According to G₀W₀@PBE, cotunnite-type PbBr2 (space group Pnma) (on the r2SCAN+rVV10 structure) has a calculated minimum direct energy gap of 4.57 eV. When it is measured, the band gap is 4.1 eV (8 K, two-photon excitation spectroscopy). According to PBE, orthorhombic potassium sulfate (space group Pnma) has a calculated minimum direct energy gap of 5.18 eV.